Calculated properties

With PBEsol, we obtain for BiCrO3 (R3c) a mean atomic volume of 12 A^3/atom. Experiment gives BiCrO3 (C2/c) a volume of 11.78 Å³/atom (7 K, diffraction). With LDA, we obtain for Cs2H2S (C2/c) a mean atomic volume of 24 A^3/atom. Calculations on CaO ((110)-plane biaxial strain: +2%) with r2SCAN yield a mean atomic volume of 14 A^3/atom. Experimentally, unstrained CaO (Fm-3m) has a volume of 13.91 Å³/atom (diffraction). With r2SCAN, we obtain for Al3TaO7 (C222_1) a mean atomic volume of 10 A^3/atom.